GGA-PBE run on TiZr2HfO8 in P-4m2, no. 115 finished: formation energy from the elements = -3.29 eV per atom
GGA-PBEsol run on InScAl2Sb4 in Pmm2 finished: formation energy from the elements = -0.14 eV per atom
r2SCAN meta-GGA run on Pb3SnTe4 in Pm-3m, no. 221 finished: formation energy from the elements = -0.44 eV per atom
vdW-DF-C09 run on InGaSe2Te in R3m (remark: doubtful: it includes the strain energy of another functional's geometry) finished: formation energy from the elements = -0.40 eV per atom
DFT-LDA run on NbReS2Se2 in P3m1 (remark: doubtful: it includes the strain energy of another functional's geometry) finished: formation energy from the elements = -0.70 eV per atom
GGA-PBEsol run on Ag4CaPSb in R3m, no. 160 finished: formation energy from the elements = -0.27 eV per atom
MACE-MPA-0 (machine-learned potential) run on tetragonal strontium zirconate in I4/mcm, no. 140 finished: formation energy from the elements = -3.39 eV per atom [expt.: SrZrO3 (Pnma): formation enthalpy = -422.6 kcal/mol (298 K)]
r2SCAN meta-GGA run on KCsH6GeO6 in R3, no. 146 finished: formation energy from the elements = -1.42 eV per atom
GGA-PBEsol run on Cu2Ni2Ru in I4/mmm, no. 139 finished: formation energy from the elements = 0.18 eV per atom
GGA-PBE run on stannite-type HgCu2SiTe4 finished: formation energy from the elements = -0.05 eV per atom
GGA-PBEsol run on Ga4PN3 in P-43m, no. 215 finished: formation energy from the elements = -0.36 eV per atom
PET-MAD-S 1.6 (machine-learned potential) run on Pb7Si in P3m1 finished: formation energy from the elements = 0.28 eV per atom
GGA-PBEsol run on ZrZn2SiO6 in R3, no. 146 finished: formation energy from the elements = -2.42 eV per atom
revTPSS run on MoTiHfN3 in I4mm, no. 107 (remark: doubtful: it includes the strain energy of another functional's geometry) finished: formation energy from the elements = -1.29 eV per atom
PET-OMat-S (machine-learned potential) run on AlGa2As3 in Cm, no. 8 finished: formation energy from the elements = -0.38 eV per atom
PET-OMat-S (machine-learned potential) run on Nb2NiCo3 in P63/mmc finished: formation energy from the elements = -0.15 eV per atom
rSCAN run on SrSi2 in P4132 (remark: doubtful: it includes the strain energy of another functional's geometry) finished: formation energy from the elements = -0.41 eV per atom [expt.: SrSi2 (I41/amd): formation enthalpy = -120.9 kJ/mol (298 K, Knudsen effusion mass spectrometry and weight loss)]
revPBE run on B6N5Sb in Cm, no. 8 (remark: doubtful: it includes the strain energy of another functional's geometry) finished: formation energy from the elements = -0.46 eV per atom
GGA-PBE run on NbTaCs2O6 in P4/mmm, no. 123 finished: formation energy from the elements = -2.32 eV per atom
revPBE run on SnMgAg2Y2 in P3m1, no. 156 finished: formation energy from the elements = -0.37 eV per atom
GGA-PBE run on ZrTaCo4Si4 in C2/m, no. 12 (remark: doubtful: it includes the strain energy of another functional's geometry) finished: formation energy from the elements = -0.63 eV per atom
RPBE run on Ga2In2P3Sb in Amm2, no. 38 (remark: doubtful: it includes the strain energy of another functional's geometry) finished: formation energy from the elements = -0.20 eV per atom
GGA-PBE run on CaIrO3-type gallium oxide finished: formation energy from the elements = -1.57 eV per atom [expt.: Ga2O3 (C2/m): formation enthalpy = -259.9 kcal/mol, or -2.254 eV/atom (298 K)]
DFT-LDA run on NiRuHf2 in Immm, no. 71 (remark: doubtful: it includes the strain energy of another functional's geometry) finished: formation energy from the elements = -0.53 eV per atom